Within DFT (PBEsol), PdNi3(010) (P21/m) (film 5.4 angstroms in thickness) is found to have a DOS near E_F (about ±0.2 eV) of 1.629 states/eV per atom, a degree of spin polarisation around E_F of -75.54 % and a largest on-site spin moment of 0.783 μB. Within DFT (PBEsol), CoPt3Ni2 (P4/mmm) is found to have an a-axis length of 2.670 Å, a lattice parameter c of 10.82 Å, a calculated density of 16.39 g/cm³, an average nearest-neighbor distance of 2.605 Å and a mean Co–neighbor distance (12 nearest neighbors) of 2.628 Å. Within PBE+D3(BJ), a 2D slab of AuInSe2 (R3m) (1-layer) (remark: doubtful: the k-points may have missed a band edge, or a crossing of bands) is found to have an ionisation energy of 4.54 eV. Within SevenNet-l3i5 (machine-learned potential), Ca6As2ICl2Br3 (Pmm2) is found to have an ω_max(Γ) of the simulation cell of 210.7 cm^-1 and a ΔE_mix vs. P-4m2 Ca6As2Cl3Br3 and P-4m2 Ca6As2I3Br3 of 4.958 meV per atom. ordered HgS0.2Se0.8 (R3m) was studied in PET-MAD-S 1.6 (machine-learned potential) (remark: without LO-TO splitting), where its maximum zone-center phonon frequency (no LO-TO splitting) equals 239 cm^-1. Within DFT (PBE), Sn at the As position (site 2 of 5) in In4Ga2PAs5 (P3m1) (1 out of 15) (remark: doubtful: it includes the strain energy of another functional's geometry) is found to have a substitutional energy of 1.40 eV. Within r2SCAN meta-GGA, a neutral Hf-on-vanadium antisite defect in HfVH4 (R-3m) (24-atom simulation cell) is found to have a DOS near E_F (about ±0.4 eV) of 0.287 states/eV per atom, a degree of spin polarisation around E_F of 12.78 %, a total spin moment m_s of the cell of 5.673 μB and a largest on-site spin moment of 1.721 μB. Within r2SCAN meta-GGA, ordered Ba3Sn0.5Si0.5O5 (I-42m) is found to have a calculated band-gap energy of 2.47 eV. Within r2SCAN meta-GGA, TiGeO4(010) (Cmmm) (film 9.6 angstroms in thickness) is found to have a calculated band-gap energy of 1.17 eV. Within DFT (PBEsol), PbCdTe2 (R-3m) is found to have an E_f of -0.31 eV/atom. Within HSE06@PBE, CdH2O2 (P-3m1) is found to have a calculated largest energy gap near the Fermi level of 3.321 eV and a calculated E_LUMO − E_HOMO of 3.321 eV. When CdH2O2 (P-3m1) is measured, the band gap is 4.45 eV (nanostructure, 40 nm, optical absorption). ordered W0.75Mo0.25Si2 (Cmmm) was studied in vdW-DF-cx (remark: doubtful: it includes the strain energy of another functional's geometry), where its E_f equals -0.41 eV/atom. Cu3Au-type PdCu3(111) (film 6.4 angstroms in thickness) was studied in PW91 (remark: doubtful: it includes the strain energy of another functional's geometry), where its surface formation energy equals 1.55 J/m^2. F at the O position (site 1 of 3) in MgSc2GeO6 (P21/c) (1 out of 24) was studied in r²SCAN+D3(BJ), where its total spin moment m_s of the cell equals 1 μB and its largest on-site spin moment equals 0.125 μB. A 2D slab of SnHfO3 (R-3) (2 layers thick) was studied in DFT-LDA, where its effective mass of electrons equals 0.92 m0. Within DFT (PBE), rock salt barium telluride(110) (Fm-3m) (film 4.9 angstroms in thickness) (remark: doubtful: it includes the strain energy of another functional's geometry) is found to have a surface formation energy of 0.47 J/m^2. ordered Ba0.5Ca0.5TiO3 (Amm2) was studied in HSE06 hybrid DFT, where its calculated largest energy gap near the Fermi level equals 3.678 eV and its calculated E_LUMO − E_HOMO equals 3.678 eV. Within PET-OMat-S (machine-learned potential), a neutral Al vacancy defect (next to 8 Al and 3 Ni) in Ni2Al5 (P63/mmc) (28-atom supercell, Al-rich conditions) is found to have a ΔE_f of 0.74 eV. ordered W0.75Mo0.25S1.75Te0.25 (Cm) was studied in PBE+D3(BJ) (remark: doubtful), where its effective mass of electrons equals 0.56 m0. Within HSEsol, ordered Si0.5Ge0.5(001) (Pmma) (16.6-Å-thick slab passivated with hydrogen) is found to have a calculated smallest valence-to-conduction band gap at the same k-point of 1.417 eV. The (10-10) surface of NiAs-type VP (P63/mmc) (13.6 Å film) was studied in DFT (PBEsol), where its DOS near E_F (about ±0.2 eV) equals 0.852 states/eV per atom. Within PBE+D3, a neutral Zn vacancy defect in a sheet of ZIS (ZnIn2S4) (28-atom simulation cell) (remark: doubtful) is found to have a work function φ of 6.86 eV. Within SevenNet-l3i5+D3(BJ) (machine-learned potential), a neutral Zr vacancy in monoclinic ZrO2 (P21/c) (24-atom cell, Zr-rich) is found to have a ΔE_f of 16.19 eV. Sb at the Si position in ordered MgSn0.5Si0.5O3 (R3) (1 out of 4) was studied in DFT-LDA, where its calculated largest energy gap near the Fermi level equals 2.627 eV and its calculated E_LUMO − E_HOMO equals 0.000 eV.